First-principles data

formula & symmetry & method & volume per atom [Å^3/atom] & measured \\
\hline
AlGe5Y10 & Amm2 & r²SCAN & 25.6 & - \\
Al2Au6Hf7N5 & Cm & r²SCAN & 15.1 & - \\
AlHf3Ti5 & P-62c & r²SCAN & 18.9 & - \\
AsC3Zr4 & P6_3/mmc & r²SCAN & 14.7 & - \\
As2MnRbZn & Cccm & r²SCAN & 24.7 & - \\
LiSbSr & Pnma & r2SCAN+rVV10 & 27.2 & volume = 27.29 Å³/atom (diffraction) \\
Cd4N7Ti8 & R-3m & r²SCAN & 12.2 & - \\
Al7F24Mn & P-1 & r2SCAN0 & 10.8 & - \\
CuRbS2SeTh & Cmcm & r²SCAN & 27.9 & - \\
Bi2GeO4(SO4) & I-4 & HSE & 12.3 & - \\
AgSTe & P2_13 & r2SCAN+rVV10 & 23.6 & - \\
NiRhSi2Y2 & Pmc2_1 & r²SCAN & 17.5 & - \\
Re5Sc2Zr & R-3m & r²SCAN & 17.5 & - \\
ordered Ta0.5Nb0.5N & P-6m2 & r²SCAN & 10.8 & - \\
CsHg4 & I4/mmm & r2SCAN+rVV10 & 31.9 & - \\
Ba3O4Pt & Pmm2 & r²SCAN & 18.6 & - \\